First-principles data

Calculations on MoV3 (space group #123) with PBEsol (remark: doubtful) yield a modulus of rigidity (Hill average) of 33.28 GPa, a Young's modulus E in the Hill approximation of 95.02 GPa, a Poisson's ratio (Hill) of 0.427, a polycrystalline longitudinal sound velocity of 5.856 km/s, a S-wave velocity of the polycrystalline material of 2.086 km/s and a ΘD (elastic) of 296.3 K. With vdW-DF-cx, we obtain for HfMnO3 (space group #148) a computed band gap of 2.2 eV. Calculations on Al5Ti4Ta (space group #123) with SevenNet-0 (machine-learned potential) yield a frequency of the lowest Γ-point optical mode (negative values denote imaginary frequencies) of 47.49 cm⁻¹. Calculations on sphalerite-type cadmium selenide with DD-r²SCANH yield a computed Eg^dir of 1.536 eV. Experiment gives it a band gap of 1.7 eV (zincblende, 300 K). With vdW-DF2, we obtain for Pb2Sn2S3Te (space group Cm) a V/N of 32 Å^3/atom. With rMS-RPBEl, we obtain for LiCa2SrBa (space group #123) (lattice parameters set to BaSrCa2Cu values) a computed band gap of 0.0 eV. With M06-SX, we obtain for ordered AlP0.8Sb0.2 (space group #44) a computed band gap of 1.2 eV. With r2SCAN, we obtain for CuScSi (space group #189) (lattice parameters set to ScRuSi values) a DOS within ~0.2 eV of EF of 0.593 states/eV per atom. Calculations on Au2B (space group #194) with HSE06 yield an E_form of 0.6 eV/atom. Calculations on GaClBrI (space group #11) with HLE16 yield an average electron effective mass of 1.85 m_e. Calculations on CaC2N2Se2 (space group #15) (uniaxially strained by +1.2% along [010]) with PET-OMat-S (machine-learned potential) yield a V/N of 20 Å^3/atom. Calculations on AlGa6AsSb6 (space group #44) (uniaxially strained by -0.5% along [100]) with SG4 yield a total energy per atom referenced to zero strain of 0.206 meV/atom and a σ (uniaxial, tension positive) of -0.424 GPa. With HSE06, we obtain for Sr2AsI (space group R-3m) (+1.5% uniaxial strain along [1-100]) a mean ε_trans of -0.365 %. With r²SCAN+SOC, we obtain for Ti2NbSiC4 (space group #156) an E_form of -0.2 eV/atom. With optB86b-vdW, we obtain for cubic GaMn3 (space group #225) a DOS within ~0.2 eV of EF of 1.135 states/eV per atom, an average electron speed at the Fermi level of 1.495 10⁵ m/s and a largest on-site spin moment of 2.613 μB. As measured, GaMn3 (I4/mmm) has an ordered moment of 2 μB (powder, for Mn, neutron diffraction). Calculations on AgAuZrMg (space group #216) with PBEsol+SOC yield an elastic stiffness c44 of 60.58 GPa, a Poisson's ratio (Hill) of 0.352, a polycrystalline longitudinal sound velocity of 4.232 km/s, a S-wave velocity of the polycrystalline material of 2.020 km/s and a ΘD (elastic) of 256.8 K.